Computed values

| Crystal | Symmetry | Case | Theory | Remark | Result | experiment |
|---|---|---|---|---|---|---|
| MgZnO₂ | Cm | Mn-for-Mg substitution (Mn_Mg) (site 1 of 2), 1 in 9 | GGA-PBEsol | - | net spin moment of the cell 5.001 μB; largest spin moment on one atom 4.310 μB | - |
| In₂PAs | P3m1 | neutral vacant In site (Va_In) (next to 1 As and 3 P), 36-atom cell, from the pure elements | GGA-PBEsol | - | formation energy 3.7 eV | - |
| Rb₂AlGaO₄ | I-4m2 | - | GGA-PBE | doubtful: it includes the strain energy of another functional's geometry | energy of mixing from RbAlO2 and RbGaO2 in the Fd-3m structure -1.782 meV/atom | - |
| Pd₂GeSi (100) surface | P2₁ | 14.8 Å film | GGA-PBEsol | - | work function 4.6 eV | - |
| Al₃N₂P | P3m1 | neutral Li interstitial (Liᵢ), 24-atom cell | GGA-PBE | - | largest shift of a host atom 0.104 Å | - |
| In₂AlAs₃ (100) surface | I-4m2 | 8.4 Å film | GGA-PBEsol | - | ionization energy 5.0 eV | - |
| 21R-carborundum | R3m | N-for-C substitution (N_C) (site 7 of 7), 14.3% N | PW91 | - | calculated widest gap near the Fermi level 0.770 eV; calculated gap between filled and empty levels 0.000 eV | undoped SiC (21R, R3m): band gap = 2.86 eV (exciton energy gap, at 4.2 or 6 K) |
| CoAl₂ | P-3m1 | neutral H interstitial (Hᵢ), 27-atom cell | GGA-PBE | - | largest shift of a host atom 0.038 Å | - |
| MoNi3 | Pmmn | (100) surface, 8.5 Å film | PW91 | - | calculated band gap 0.0 eV | - |
| CeAgSb₂ | P4/nmm | - | GGA-PBEsol | - | largest spin moment on one atom 0.525 μB | ordered moment = 0.33 μB (tetragonal ZrCuSi2 type, for Ce, neutron powder diffraction) |
| MnP₂GeSe₆ | C2 | two-dimensional crystal, 2 layers | rev-vdW-DF2 | - | ionization energy 5.2 eV | - |
| P-aurous bromide | - | two-dimensional crystal, 1 layer | PET-OMAD-S+D3(BJ) (machine-learned potential) | - | cleavage energy 0.5 J/m2 | - |
| NiFe (11-20) surface | R-3m | 7.5 Å film | GGA-PBE | - | surface energy 2.2 J/m2 | - |
| ilmenite-type sodium metaniobate (10-11) surface | R-3 | 8.9 Å film | GGA-PBE | - | mean distance to the nearest neighbour 1.966 Å; distance between the film's outermost nuclei 8.458 Å; shortest distance between two atoms 1.775 Å | - |
| LaAu₂ (10-11) surface | P6/mmm | 8.1 Å film | GGA-PBEsol | - | work function 3.4 eV | - |
| Pt3TeSe3S2 | R3 | - | GGA-PBEsol | - | density 9.293 g/cm³; mean distance to the nearest neighbour 2.470 Å; lattice constant a 6.469 Å; lattice constant c 14.99 Å; mean distance from Se to its 3 nearest neighbours 2.513 Å; mean distance from Te to its 3 nearest neighbours 2.639 Å | - |
| In2GaP2Bi | P3m1 | Si substituting for Bi, 1 in 4 | LDA | - | density of states within about 0.4 eV of the Fermi level 0.114 states/eV per atom | - |
| ZrMoN₂ | P-6m2 | neutral C interstitial (Cᵢ), 32-atom cell, from the pure elements | SevenNet-l3i5 (machine-learned potential) | - | formation energy 0.3 eV | - |
| SbTaSe₄ | Cm | two-dimensional crystal, 1 layer | LDA | - | work function 5.6 eV | - |
| TiMo (100) surface | Cmmm | 9.5 Å film | LDA | - | density of states within about 0.2 eV of the Fermi level 1.352 states/eV per atom | - |
| GeSSe | P3m1 | two-dimensional crystal, 4 layers | LDA | doubtful | work function 5.6 eV | - |
| B35 iron monogermanide | - | neutral vacant Ge site (Va_Ge) (site 1 of 2), 36-atom cell, Ge-rich | GGA-PBE | - | formation energy 2.2 eV | - |
| CaF2-type nickel disilicide | - | Bi-for-Si substitution (Bi_Si), 25% Bi | GGA-PBEsol | - | density of states within about 0.4 eV of the Fermi level 0.434 states/eV per atom | - |
| CSi3 | P3m1 | - | GGA-PBEsol | - | density of states within about 0.4 eV of the Fermi level 0.225 states/eV per atom | - |